| Compound | Space group | Method | Result | measured |
|---|---|---|---|---|
| ZrTiTa₂Nb₄Ge₄ | I4mm | PBEsol | volume per atom 17 A^3/atom | - |
| hafnium selenide HfSe₂ | P2₁/c | B1WC | calculated electronic band gap 1.4 eV | HfSe2 (P-3m1): band gap = 1.1 eV |
| LiBa₄CuC₂O₁₀ | I-42m | r2SCAN0 | volume per atom 14 A^3/atom | - |
| intermetallic BaPd₂Al₃ | P6/mmm | PET-OMAD-S (machine-learned potential) | elastic stiffness c44 45.47 GPa; Poisson's ratio (Hill) 0.293; isotropic aggregate V_P 4.794 km/s; aggregate shear-wave velocity V_S 2.593 km/s; Θ_D (elastic) 319.8 K | - |